DFT results

Compound & Symmetry & System & Functional & Remark & Result & observed \\
\hline
Ag1 Lu1 O2 & P6$_{3}$/mmc & - & PBEsol+D3(BJ) & - & electron band mass 0.49 mₑ & - \\
Pb5 S6 Sn1 & C2/m & - & WC & doubtful: the gap is so narrow that the bands may be crossed or inverted & calculated E$_{g}$ 0.1 eV & - \\
Ba1 F6 Mn2 & P$\bar{3}$1m & up-up-down spin configuration & PBEsol+SOC & - & maximum atom-resolved spin moment 4.548 μB; maximum magnitude of the site-projected orbital moment 0.000 μB; energy difference ΔE with respect to the FM-initialised solution -0.130 meV per Mn atom & - \\
Mg1 Pb3 Se6 Sn2 & P3m1 & uniaxial strain ∥ [11$\bar{2}$0]: -2% & HSE06 & doubtful: the gap is so narrow that the bands may be crossed or inverted & calculated E$_{g}$ 0.1 eV & - \\
Hf1 Mg1 N2 & P3m1 & (11$\bar{2}$0) in-plane biaxial strain of -1.5%, no out-of-plane cell relaxation & rMGGAC & - & calculated E$_{g}$ 3.0 eV & - \\
Cr3 Ni5 & Cmmm & - & optPBE-vdW & doubtful & V/N 11 Å^3/atom & - \\
Al4 Cr1 Pt2 & R$\bar{3}$m & - & optB88-vdW & - & DOS near E$_{F}$ (about ±0.4 eV) 0.236 states/eV per atom; maximum atom-resolved spin moment 2.873 μB & - \\
Cu2 La1 Lu1 O5 & Cm & - & mBEEF & - & calculated E$_{g}$ 0.0 eV & - \\
Mg1 Pb3 S3 Se1 & R3m & +4.5% (0001) biaxial strain & r2SCAN & - & photon energy at which the absorption coefficient reaches 10 μm⁻¹ 2.226 eV; spectral reflectance at 589 nm 38.83 %; index of refraction n for 589 nm light 4.277; index of refraction n for 193 nm light 1.081; extinction coefficient k at 193 nm 1.568 & - \\
Cd1 Cu2 Ge3 Sr2 & Amm2 & - & PBEsol & - & bulk modulus K 62 GPa & - \\
Pb2 Sr1 Te3 & P$\bar{3}$m1 & - & LDA & - & elastic tensor component C$_{13}$ 36.78 GPa; elastic tensor component C$_{33}$ 67.13 GPa; elastic tensor component C$_{44}$ 43.11 GPa; polycrystalline Poisson's ratio ν (Hill average) 0.263; polycrystalline longitudinal elastic wave velocity v$_{l}$ 3.338 km s⁻¹; shear sound speed (polycrystalline) 1.894 km s⁻¹ & - \\
C1 Mn2 Si2 Y2 & C2/m & spin-unpolarized & r2SCAN & - & DOS near E$_{F}$ (about ±0.2 eV) 0.697 states/eV per atom & - \\
Gd1 Na1 Se2 & R$\bar{3}$m & - & LDA (VWN) & - & total magnetic moment per atom 1.8 μB/atom & - \\
hcp V & P63/mmc & - & r2SCAN & - & V/N 14 Å^3/atom & V (Im-3m): volume 13.86 Å³/atom (diffraction) \\
CaAg2Sn2 & I4/mmm & - & PET-OMat-S (machine-learned potential) & - & lowest zone-center optical phonon frequency (negative if imaginary) 37.55 cm-1 & - \\
N-Nb$_{2}$O$_{5}$ & C2/m & - & BEEF-vdW & - & electron band mass 0.69 mₑ & Nb2O5 (α): electron mass 4 m_e (oxygen-deficient, n-type, Seebeck effect) \\
Al1 Nb3 & P4/mmm & +4.5% [110]/[001] shear strain & r2SCAN-L & doubtful & avg. Fermi velocity v$_{F}$ 3.327 10⁵ m/s & - \\
C$_{4}$H$_{5}$BrN$_{2}$O & P$\bar{1}$ & - & r2SCAN+D3(BJ) & - & V/N 11 Å^3/atom & volume 11.53 Å³/atom (293 K, diffraction) \\
Ca1 Cd1 H1 P1 & P6$_{3}$mc & +2% (0001) biaxial strain & HSE06 & - & calculated lowest direct bandgap 1.979 eV; energy relative to the unstrained structure 5.235 meV per atom; mean in-plane stress (negative in compression) 2.218 GPa & - \\
Li2O & Pnma & at 12 GPa & HSE06 & - & calculated E$_{g}$ 8.8 eV & Li2O (Fm-3m) at ambient pressure: optical gap 6.6 eV (optical absorption) \\
Ag3 Cd2 Cu1 Ge2 S2 Te6 & P1 & under an applied pressure of 8 GPa & r2SCAN & - & calculated lowest direct bandgap 0.818 eV & - \\
C6H6O4 & P21 & at 4 GPa & MVS & - & calculated E$_{g}$ 3.5 eV & - \\
Sn7S2Se2Te3 & C2/m & on the lattice of Pb7S2Se2Te3 & r2SCAN & doubtful: the gap is so narrow that the bands may be crossed or inverted & calculated lowest direct bandgap 0.117 eV & - \\
Co1 Pt3 & P4/mmm & - & LDA & - & DOS near E$_{F}$ (about ±0.2 eV) 1.204 states/eV per atom; avg. Fermi velocity v$_{F}$ 3.687 10⁵ m/s; spin polarisation of the electronic states near the Fermi level -11.63 %; maximum atom-resolved spin moment 1.855 μB & Co1 Pt3 (Cu3Au type, Pm-3m): ordered moment 1.64 μB (for Co, atomically ordered) \\
Mg1 O3 Zn2 & I$\bar{4}$m2 & - & LDA & - & V/N 12 Å^3/atom & - \\
K3SbO4 & P-43n & -4.5% biaxial strain in the (001) plane, other dimensions held & r2SCAN & - & mean in-plane stress (negative in compression) -5.029 GPa & - \\
Co4 Ta5 W1 & P4/mmm & - & HSE06 & doubtful: a missing or small moment may come from starting with too little spin, or none & DOS near E$_{F}$ (about ±0.2 eV) 0.748 states/eV per atom & - \\
Be1 Cd6 Se5 Te2 & R3m & - & r2SCAN & - & V/N 29 Å^3/atom & - \\
NaCl-type YAs & - & constrained to the NpAs lattice & HSE06 & - & DOS near E$_{F}$ (about ±0.2 eV) 0.060 states/eV per atom & - \\
CuInTe2 & I-42d & - & r2SCAN & - & calculated lowest direct bandgap 0.436 eV & band gap 0.93 eV (polycrystal, 295 K, diffuse reflectance) \\
K2PbSnGeS4 & Cm & - & r2SCAN & - & photon energy at which the absorption coefficient reaches 10 μm⁻¹ 1.660 eV; spectral reflectance at 589 nm 27.37 %; index of refraction n for 589 nm light 2.998; extinction coefficient k at 589 nm 0.725; index of refraction n for 193 nm light 1.211; extinction coefficient k at 193 nm 1.870 & - \\
Zr4BN3 & Pm-3m & at 6 GPa & HSE06 & - & V/N 12 Å^3/atom & - \\